Computed values

1. Ba2TiVS6 in P-3m1, +2% (0001) biaxial strain: DFT-r2SCAN (remark: doubtful) density of states within about 0.2 eV of the Fermi energy 0.226 states/eV per atom, near-EF spin polarization 46.38 %
2. GeSSe in P3m1: PBE+D3(BJ) density of states within about 0.2 eV of the Fermi energy 0.182 states/eV per atom, G_Hill 22.10 GPa, aggregate Young's modulus Y (VRH) 55.98 GPa, C11 127.5 GPa, C12 46.29 GPa, C13 15.12 GPa
3. AlB2-type HfB2 in P6/mmm: DFT-PBEsol density of states within about 0.2 eV of the Fermi energy 0.099 states/eV per atom, G_Hill 257.4 GPa, aggregate Young's modulus Y (VRH) 583.8 GPa, C11 627.4 GPa, C12 65.67 GPa, C13 134.3 GPa [experiment: shear modulus 228 GPa, Young's modulus 500 GPa (polycrystal)]
4. CoNi3Si4 in R3, +2.25% shear deformation between [0001] and [11-20]: DFT (LDA) density of states within about 0.2 eV of the Fermi energy 0.263 states/eV per atom, strain energy 1.437 meV/atom, shear stress σs 1.838 GPa
5. CsCl-type FeRh, -1.5% (001) biaxial strain: DFT-PBE density of states within about 0.2 eV of the Fermi energy 0.958 states/eV per atom, mean Fermi speed 3.125 10⁵ m/s, near-EF spin polarization -77.94 %, maximum site-projected spin moment 3.111 μ_B [experiment: unstrained FeRh (CsCl type, Pm-3m): ordered moment 3.2 μB (for Fe, antiferromagnetic phase, neutron diffraction)]
6. VTiO3 in Pm-3m, at 4 GPa: DFT-PBEsol density of states within about 0.2 eV of the Fermi energy 0.749 states/eV per atom, near-EF spin polarization 98.80 %, maximum site-projected spin moment 2.709 μ_B
7. Nb2Ta3C5 in R3m: LAK density of states within about 0.2 eV of the Fermi energy 0.379 states/eV per atom
8. Cr3Si-type Nb3Si: DFT-PBE density of states within about 0.2 eV of the Fermi energy 1.346 states/eV per atom
9. LaIn3 in Pm-3m: DFT-PBEsol density of states within about 0.2 eV of the Fermi energy 0.525 states/eV per atom, G_Hill 33.59 GPa, aggregate Young's modulus Y (VRH) 84.93 GPa, C11 99.78 GPa, C12 40.10 GPa, C44 36.36 GPa
10. SbGaSe2Te in C2/m, +3% biaxial strain in the (100) plane: r²SCAN+D3(BJ) (remark: doubtful) density of states within about 0.2 eV of the Fermi energy 0.242 states/eV per atom, strain energy 12.21 meV/atom
11. ZrHf2C3 in P-3m1: DFT-r2SCAN density of states within about 0.2 eV of the Fermi energy 0.121 states/eV per atom
12. Zr2AlN in P63/mmc: RPBE density of states within about 0.2 eV of the Fermi energy 0.376 states/eV per atom
13. Fe2CoNi in P3m1: DFT-PBE density of states within about 0.2 eV of the Fermi energy 1.034 states/eV per atom, mean Fermi speed 2.459 10⁵ m/s, near-EF spin polarization -62.55 %, maximum site-projected spin moment 2.500 μ_B, free-carrier plasma energy averaged over all directions 5.246 eV, basal-plane Drude plasma energy ħω_p 5.419 eV
14. MgSiSb2 in R3m: SCAN density of states within about 0.2 eV of the Fermi energy 0.294 states/eV per atom, mean Fermi speed 3.675 10⁵ m/s
15. SnH2 in I4/mmm: DFT (LDA) density of states within about 0.2 eV of the Fermi energy 0.230 states/eV per atom, mean Fermi speed 10.35 10⁵ m/s
16. ordered Ta0.6Nb0.4Ru in P4/mmm: DFT-PBEsol density of states within about 0.2 eV of the Fermi energy 1.001 states/eV per atom
17. Ge7C in P-43m: AM05 density of states within about 0.2 eV of the Fermi energy 0.080 states/eV per atom
18. Ir2NiCuAl4 in Cmmm, +1.2% uniaxial strain along [010]: DFT-PBEsol density of states within about 0.2 eV of the Fermi energy 0.318 states/eV per atom, strain energy 0.756 meV/atom, stress along the uniaxial loading direction (positive for tension) 1.405 GPa
19. InGaNSb in P3m1, +0.5% (0001) biaxial strain: DFT-r2SCAN density of states within about 0.2 eV of the Fermi energy 0.185 states/eV per atom
20. BiSbTe3 in Cm: DFT (LDA) (remark: doubtful) density of states within about 0.2 eV of the Fermi energy 0.071 states/eV per atom
21. Pb2HfNbO6 in P4/mmm: DFT-PBE density of states within about 0.2 eV of the Fermi energy 0.360 states/eV per atom
22. RuSi in P6_3/mmc: DFT-r2SCAN density of states within about 0.2 eV of the Fermi energy 0.472 states/eV per atom, mean Fermi speed 2.369 10⁵ m/s, relative total energy (P213 phase taken as zero) 250.7 meV/atom
23. TiMoCN in R3m: DFT-r2SCAN density of states within about 0.2 eV of the Fermi energy 0.376 states/eV per atom, mean Fermi speed 5.397 10⁵ m/s
24. LaGa2 in P6/mmm, +1.5% (0001) biaxial strain: DFT-PBEsol density of states within about 0.2 eV of the Fermi energy 0.578 states/eV per atom, mean Fermi speed 4.488 10⁵ m/s, strain energy 5.580 meV/atom, average in-plane normal stress (+ tensile, − compressive) 2.527 GPa
25. Hf4CP3 in Pmmm: DFT (LDA) density of states within about 0.2 eV of the Fermi energy 0.371 states/eV per atom
26. Zn3In in I4/mmm: AM05 density of states within about 0.2 eV of the Fermi energy 0.282 states/eV per atom, mean Fermi speed 15.77 10⁵ m/s
27. NbW2Ge3Si3 in I4mm, -1% (100) biaxial strain: DFT-PBEsol density of states within about 0.2 eV of the Fermi energy 0.245 states/eV per atom, average in-plane normal stress (+ tensile, − compressive) -3.687 GPa
28. AlB3As4 in Imm2: DFT (LDA) (remark: doubtful) density of states within about 0.2 eV of the Fermi energy 0.045 states/eV per atom
29. TaNbN in Cm: DFT (LDA) density of states within about 0.2 eV of the Fermi energy 0.375 states/eV per atom
30. Hf2TiC2N in P-3m1: WC density of states within about 0.2 eV of the Fermi energy 0.181 states/eV per atom
31. ThHg2 in P6_3/mmc, -1.2% (10-10) biaxial strain: WC density of states within about 0.2 eV of the Fermi energy 0.463 states/eV per atom
32. TaMoSe2Te2 in P-6m2, +2.4% (0001) biaxial strain: rev-vdW-DF2 density of states within about 0.2 eV of the Fermi energy 0.640 states/eV per atom, strain energy 8.417 meV/atom, average in-plane normal stress (+ tensile, − compressive) 2.940 GPa